Calculated properties

Formula & Symmetry & Method & Volume [Å^3/atom] & experiment \\
\hline
Na5TcO4F2 & Amm2 & r2SCAN meta-GGA & 14.1 & - \\
Ni21InB20 & Pm-3m & r2SCAN meta-GGA & 8.6 & volume = 8.79 Å³/atom (293 K, diffraction) \\
InF & Aem2 & r2SCAN+rVV10 & 19.0 & - \\
Zr2W3Si4 & P21/c & r2SCAN meta-GGA & 15.6 & - \\
RhLi2O3 & Fddd & r2SCAN meta-GGA & 8.8 & - \\
CaK3Cs3I8 & R-3m & r2SCAN+rVV10 & 51.0 & - \\
NiCa2Ge3 & Fmmm & r2SCAN meta-GGA & 21.1 & - \\
CuAuAl2Se4 & I-42m & r2SCAN meta-GGA & 22.9 & - \\
Li4B9S9 & P-1 & r2SCAN meta-GGA & 17.6 & - \\
CeLa2Cs2S6 & C2/m & r2SCAN+rVV10 & 34.1 & - \\
Ca2Ni4GeP3 & P-4m2 & r2SCAN meta-GGA & 14.6 & - \\
Mn11Si5 & Pm-3m & r2SCAN meta-GGA & 11.1 & - \\
Ca2Rh5Ga2Ge & P4/mbm & r2SCAN meta-GGA & 16.3 & - \\
Ga3AgLa & I-4m2 & r2SCAN meta-GGA & 20.4 & - \\
InYSr2Te5 & Cmc21 & r2SCAN+rVV10 & 33.9 & - \\
Zn2Ni4La3 & C2/m & r2SCAN meta-GGA & 19.3 & - \\
Pd3NiZr2HfAs4 & Pm & r2SCAN meta-GGA & 17.6 & - \\
YLa2Ca & R3m & r2SCAN meta-GGA & 38.4 & - \\
LiSiH6I & P1 & r2SCAN+rVV10 & 16.5 & - \\
C16H24N6O8 & P-1 & r2SCAN+rVV10 & 8.3 & - \\
Cu2Mg6Sr & P4/mmm & r2SCAN meta-GGA & 22.3 & - \\
NpCs2O2Cl4 & I4/mmm & r2SCAN+rVV10 & 29.6 & - \\
CaSc2I6 & P-1 & r2SCAN+rVV10 & 35.8 & - \\
AlMgBa2 & Cmcm & r2SCAN meta-GGA & 36.9 & - \\
Pt9Y2Ba & R-3m & r2SCAN meta-GGA & 18.9 & - \\
Cu2CsSe2 & I4/mmm & r2SCAN meta-GGA & 24.1 & - \\
AlMg7 & Fm-3m & r2SCAN meta-GGA & 21.7 & - \\
AlZr5 & P4/mmm & r2SCAN meta-GGA & 22.0 & - \\
RbTlAgF6 & C2 & r2SCAN meta-GGA & 19.9 & - \\
InNi2Ca6 & Immm & r2SCAN meta-GGA & 28.6 & - \\
Pd6MnTa & P4/mmm & r2SCAN meta-GGA & 15.1 & - \\
Cu10ScLa & Pmmm & r2SCAN meta-GGA & 14.6 & - \\